Simulation summary

* InGaNAs [#160]: PBEsol enthalpy of formation 0.2 eV/atom
* zinc tungstate [#15]: rVV10 enthalpy of formation -2.1 eV/atom; vs experiment: ZnWO4 (P2/c): formation enthalpy -293 kcal/mol (298 K)
* YSc2Al2As5 [#160]: PBE enthalpy of formation -0.9 eV/atom
* LiCuBr2 [#123]: PBEsol enthalpy of formation -0.9 eV/atom
* CaPbZr2O6 [#38]: MACE-MPA-0 (machine-learned potential) enthalpy of formation -3.0 eV/atom
* Pb4CdS4Se [Cm]: PBEsol enthalpy of formation -0.5 eV/atom
* In4TeSeS2 [R3m]: PBE+D3(BJ) enthalpy of formation -0.5 eV/atom
* LaCrGe3 [P63/mmc]: MACE-MPA-0 (machine-learned potential) enthalpy of formation -0.5 eV/atom
* CaCu5 [#191]: PBEsol enthalpy of formation -0.1 eV/atom
* antiperovskite Co3ZnN: revPBE (remark: doubtful: it includes the strain energy of another functional's geometry) enthalpy of formation -0.1 eV/atom
* CsAsI4 [#65]: PET-OMAD-S (machine-learned potential) enthalpy of formation -0.7 eV/atom
* ordered Hf0.75Zr0.25O2 [#65]: PBE enthalpy of formation -3.4 eV/atom
* ordered Ta0.5Nb0.5C [#174]: PBE (remark: doubtful: it includes the strain energy of another functional's geometry) enthalpy of formation -0.1 eV/atom
* Sr2ZrHfO6 [P4mm]: PW91 (remark: doubtful: it includes the strain energy of another functional's geometry) enthalpy of formation -3.5 eV/atom
* Cs2ZrF4Br2 [#123]: PBE enthalpy of formation -2.5 eV/atom
* Ni4In5Ga3 [P-43m]: PBEsol enthalpy of formation -0.2 eV/atom
* bismuth oxyselenide [#139]: AM05 enthalpy of formation -1.0 eV/atom; vs experiment: formation enthalpy -0.9072 eV/atom (298 K, temperature dependence of measured decomposition pressure)
* WTiSe2Te2 [#156]: PBE+D3(BJ) enthalpy of formation -0.5 eV/atom
* Sc2Ge2Te5 [P3m1], P3m1 order with 14% unlike pairs: PET-OMAD-S (machine-learned potential) (remark: doubtful: it includes the strain energy of another functional's geometry) enthalpy of formation -0.7 eV/atom
* RuCoSnAl [#99]: PBE enthalpy of formation -0.3 eV/atom
* rhombohedral aluminum carbide: PBEsol enthalpy of formation -0.1 eV/atom; vs experiment: formation enthalpy -209 kJ/mol (298 K)
* hexagonal copper(II) selenide: PET-OMAD-S (machine-learned potential) (remark: doubtful: it includes the strain energy of another functional's geometry) enthalpy of formation -0.1 eV/atom; vs experiment: formation enthalpy -39.6 kJ/mol (at 298 K, by calorimetry)
* TiReS4 [#187]: r²SCAN (remark: doubtful: it includes the strain energy of another functional's geometry) enthalpy of formation -0.8 eV/atom
* GeV4C4Sn [P3m1]: PBEsol enthalpy of formation 0.2 eV/atom